Simulation summary

* CdZn3SSe3 in Cm, No. 8: PBEsol volume 22.9 Å³ per atom
* Cu3In2Ge in Amm2, No. 38: vdW-DF-C09 volume 16.5 Å³ per atom
* thiourea phase V (CH4N2S), at 4 GPa: HSE06+D3 volume 8.8 Å³ per atom; vs experimental value: CH4N2S (Pnma) at ambient pressure: volume 11.27 Å³/atom (diffraction)
* Bi2Sb2STe5 in R3m, No. 160, +1% axial strain in the [11-20] direction: rev-vdW-DF2 volume 32.2 Å³ per atom
* In5AlN4Sb2 in P3m1: PET-OMAD-S (machine-learned potential) volume 19.0 Å³ per atom
* PbHg3STe3 in Pmm2, No. 25: PBEsol volume 34.6 Å³ per atom
* Ba3Ge4 in Immm, No. 71: r2SCAN volume 30.6 Å³ per atom; vs experimental value: Ba3Ge4 (Cmmm): volume 31.12 Å³/atom (diffraction)
* MgCd2Zn2O5 in I-4m2, No. 119, (001) plane strained biaxially by +1.6%: r2SCAN volume 13.6 Å³ per atom
* TlAuSe in Cmcm, No. 63: HSE06 volume 30.5 Å³ per atom
* Ru7Pb3 in C2/m: HSE12s volume 15.9 Å³ per atom
* NbMoRuCo3 in R3m: PBEsol volume 12.7 Å³ per atom
* Mn4CoPtNi4 in P4/m, +3% biaxial strain in the (001) plane: PBEsol (remark: not the ground state) volume 11.9 Å³ per atom